Calculated properties

La2Au6Tl (space group P-3m1) was studied in HSE, where its volume equals 23 Å³/atom.
Within GGA-PBEsol, W3Ag2Ni (space group P4/mmm) is found to have a volume of 15 Å³/atom.
Ba3SrTaNbO9 (space group P3m1) (+2% biaxial strain in the (0001) plane) was studied in GGA-PBEsol, where its volume equals 16 Å³/atom.
Within GGA-PBEsol, VW2Si6 (space group Immm) (at 12 GPa) is found to have a volume of 12 Å³/atom.
CoNi2Sn (space group P4/mmm) was studied in PET-OMat-S (machine-learned potential), where its volume equals 13 Å³/atom.
Ti3Au (space group P4/mmm) was studied in GGA-PBEsol, where its volume equals 17 Å³/atom. When Ti3Au (Pm-3m) is measured, the volume is 17.83 Å³/atom (diffraction).
NaGaSTe (space group Ima2) (at 4.5 GPa) was studied in r²SCAN (remark: doubtful: two programs disagree under PBEsol), where its volume equals 22 Å³/atom.
Within PET-OMAD-S (machine-learned potential), β-WB (space group Cmcm) (+1.2% biaxial strain in the (001) plane) is found to have a volume of 10 Å³/atom. Measurements on unstrained WB (I41/amd) find a volume of 10.27 Å³/atom (diffraction).
Within rev-vdW-DF2, In3Ag2Co2Sb3 (space group P3m1) is found to have a volume of 22 Å³/atom.
Within HSE12s, VCrB4 (space group Pmma) (remark: doubtful) is found to have a volume of 8 Å³/atom.
Within PET-OMat-S (machine-learned potential), Pu2Fe (space group P-62m) is found to have a volume of 21 Å³/atom.
Within HSE, TiAl7 (space group Fm-3m) (+2% biaxial strain in the (001) plane) is found to have a volume of 16 Å³/atom.
Within GGA-PBEsol, GeSiO4 (space group C2221) is found to have a volume of 15 Å³/atom.
Cd5S3Te2 (space group Imm2) was studied in GGA-PBEsol, where its volume equals 28 Å³/atom.
Within PET-OMat-S (machine-learned potential), Ag2Te2S (space group C2/m) (+1.5% uniaxial strain along [010]) is found to have a volume of 28 Å³/atom.
Au2CdGeS4 (space group I-42m) was studied in vdW-DF3-opt2, where its volume equals 23 Å³/atom.
BeS (space group P42/mnm) was studied in BEEF-vdW, where its volume equals 15 Å³/atom.
Al6Se5S (space group P3m1) (at 1 GPa) was studied in rev-vdW-DF2, where its volume equals 24 Å³/atom.
Within PET-MAD-S 1.6 (machine-learned potential), MgCdB4 (space group Cm) is found to have a volume of 10 Å³/atom.
Within HSE06+D3, C6H4F4Br2P2 (space group P-1) is found to have a volume of 16 Å³/atom.
Within GGA-PBEsol, ScInO3 (space group P63/mmc) is found to have a volume of 13 Å³/atom.
Ru8Ga (space group I4/mmm) was studied in GAM, where its volume equals 14 Å³/atom.
RuAl3Co2 (space group P3m1) was studied in GGA-PBEsol, where its volume equals 13 Å³/atom.
Within GGA-PBEsol, Mn3B (space group I-42m) is found to have a volume of 9 Å³/atom.
Within r²SCAN, Ca2RuSbO6 (space group C2/m) is found to have a volume of 12 Å³/atom.
PdNi8CuSn2 (space group P3m1) was studied in GGA-PBEsol, where its volume equals 12 Å³/atom.
Within GGA-PBEsol, HfZrTi2N4 (space group R3m) (at 3 GPa) is found to have a volume of 10 Å³/atom.
HfTa2S2Se4 (space group P3m1) was studied in rev-vdW-DF2, where its volume equals 23 Å³/atom.
Within GGA-PBEsol, Li4UO5 (space group I4/m) (+1.5% biaxial strain in the (001) plane) is found to have a volume of 10 Å³/atom.
Within r²SCAN+rVV10, C22H10Cl4N2 (space group P-1) (at 3 GPa) is found to have a volume of 10 Å³/atom. Experiment gives C22H10Cl4N2 (P-1) at ambient pressure a volume of 12.57 Å³/atom (174 K, diffraction).
Within SOGGA, CdSbO2Cl (space group C2/m) is found to have a volume of 17 Å³/atom.
Within PET-OMat-S (machine-learned potential), Hf2WRu3Si3 (space group Amm2) is found to have a volume of 15 Å³/atom.